Calculated properties

Li3Ni4SbO8 (C2/m) by PBE+U → unit-cell edge length a 10.26 Å, b lattice parameter 6.057 Å, c 6.055 Å, interaxial angle β in the conventional cell 125.6 degrees
YSc4N5 (C2/m) by r²SCAN → unit-cell edge length a 10.75 Å, b lattice parameter 3.240 Å, c 7.952 Å, mass per unit volume 4.666 g cm⁻³, mean NN distance 2.229 Å, interaxial angle β in the conventional cell 119.5 degrees
Ca2Cu6P5 (I4/mmm), (001) in-plane biaxial strain of +1% by PBE → unit-cell edge length a 4.053 Å, c 24.43 Å, mass per unit volume 5.100 g cm⁻³, mean NN distance 2.454 Å, shortest center-to-vertex distance in the Ca coordination polyhedron 3.059 Å, longest Ca–X distance (X = first-shell neighbor) 3.195 Å [experiment: unstrained Ca2Cu6P5 (tetragonal, single and double Cu-P layers, I4/mmm): a = 4.017, c = 24.663 Å (300 K, powder XRD)]
HoNdMn7Co10 (R3m) by PBE → unit-cell edge length a 8.406 Å, c 12.08 Å